| formula | symmetry | system | theory | remark | result | lab value |
|---|---|---|---|---|---|---|
| Sc2Pt5Zn | - | (100) film, about 8 Å thick (on the ordered crystal's own axes), with Pd for the outermost Pt | PBEsol | - | theoretical band gap Eg 0.00 eV | - |
| 2H-WS2 | P6_3/mmc, No. 194 | atomically thin sheet, 4-layer-thick film | LDA | - | conduction band minimum below the vacuum level 4.29 eV | WS2 (R3m): electron affinity = 3.62 eV (film, 1 layer, inverse photoemission with UPS) |
| CoCuIn3 | P3m1 | (11-20) surface, 6.6 Å film | HSE06 | - | work function φ 4.35 eV | - |
| monoclinic NiRu4Si5 | C2/m, No. 12 | - | r²SCAN | - | cell parameter a 12.12 angstrom; unit-cell parameter b 4.122 angstrom; unit-cell edge length c 5.042 angstrom; ρ 8.232 g/cc; mean nearest-neighbour (NN) spacing 2.473 angstrom; β angle of the conventional unit cell 105.0 ° | - |
| LiAg2BiCl6 | R3 | neutral Li-on-Ag antisite (site 1 of 2), 30-atom cell | PBEsol | - | mean radial displacement of the defect's first coordination shell (positive outward) -0.104 angstrom; maximum change in position of a host atom 0.142 angstrom | - |
| monoclinic FeSc2C2 | C2/m, No. 12 | - | HSE06 | doubtful: it includes the strain energy of another functional's geometry | formation energy from the elements -0.36 eV per atom | - |
| AuSb | Fm-3m | - | PBEsol | - | electronic density of states near the Fermi level (within about 0.2 eV) 0.470 states/eV per atom; average vF 12.87 10⁵ m/s | - |
| orthorhombic CuAg5Sc6 | Immm, No. 71 | neutral scandium vacancy (next to 7 Ag, 1 Cu and 6 Sc), 24-site supercell | PBEsol | - | electronic density of states near the Fermi level (within about 0.4 eV) 0.911 states/eV per atom | - |
| Pt2NiCuAl6 | P3m1 | (11-20) surface, 8.3 Å film | PBEsol | - | E_surf 1.58 J/m² | - |
| monoclinic HfTeSe4 | C2/m, No. 12 | neutral selenium vacancy (next to 2 Hf and 1 Te), 36-atom cell, μi = μi(pure element) | optB88-vdW | - | ΔEf 1.66 eV | - |
| trigonal CuNiRu | P3m1, No. 156 | neutral nickel antisite on the copper site, 27-site supercell | HSE06 | - | electronic density of states near the Fermi level (within about 0.4 eV) 0.735 states/eV per atom | - |
| GdCo9Si2 | I41/amd | - | PBEsol | - | electronic density of states near the Fermi level (within about 0.4 eV) 1.238 states/eV per atom; spin polarization P close to the Fermi level -37.67 %; largest atomic spin magnetic moment 6.849 μB | - |
| monoclinic SnTaHfSe6 | Cm, No. 8 | atomically thin sheet, 1-layer slab | HSE06+D3(BJ) | doubtful | work function φ 5.32 eV | - |
| ZnGaBi | F-43m | neutral H interstitial, 24-atom cell, from the pure elements | LDA | doubtful: it includes the strain energy of another functional's geometry | ΔEf 0.43 eV | - |
| hexagonal SnRh2Ba(10-10) | P6_3/mmc, No. 194 | d_slab = 7.9 Å | HSE06 | doubtful: it includes the strain energy of another functional's geometry | E_surf 1.22 J/m² | - |
| tetragonal Zn4Pt3La2Mg | P-4m2, No. 115 | - | r²SCAN | - | cell parameter a 4.087 angstrom; unit-cell edge length c 11.80 angstrom | - |
| YFeF6 | C2/m | sheet, 1 layer | HISS | - | largest atomic spin magnetic moment 4.326 μB | - |
| Sc4Ir3Ag | R-3m | (11-20) surface, 11.4 Å film | HSE06 | - | electronic density of states near the Fermi level (within about 0.2 eV) 0.480 states/eV per atom | - |
| triclinic Ag2Te2Se | P-1, No. 2 | neutral interstitial hydrogen atom, 30-atom cell, μi = μi(pure element) | TM | doubtful: it includes the strain energy of another functional's geometry | ΔEf 0.43 eV | - |
| GaV2C MAX phase | - | - | PBEsol+DMFT | - | largest local d moment surviving at long times in the paramagnet 0.151 μB; highest instantaneous on-site magnetic moment of the d electrons 1.794 μB | - |
| rhombohedral OsLi2Cl6 | R-3, No. 148 | lithium-site nickel, on 1 of 8 sublattice sites | r²SCAN | - | electronic density of states near the Fermi level (within about 0.4 eV) 0.289 states/eV per atom; spin polarization P close to the Fermi level -96.69 %; total magnetization of the cell 9 μB; largest atomic spin magnetic moment 1.583 μB | - |
| tetragonal CaBa5 | P4/mmm, No. 123 | neutral barium vacancy (next to 8 Ba), 24-site supercell | PBEsol | - | electronic density of states near the Fermi level (within about 0.4 eV) 1.601 states/eV per atom | - |
| monoclinic Ta2TiGe3Si3 | C2, No. 5 | - | PBEsol | - | formation energy from the elements -0.50 eV per atom | - |
| cubic BNbO4(110) | F-43m, No. 216 | d_slab = 8.1 Å | LDA | - | conduction band minimum below the vacuum level 5.44 eV | - |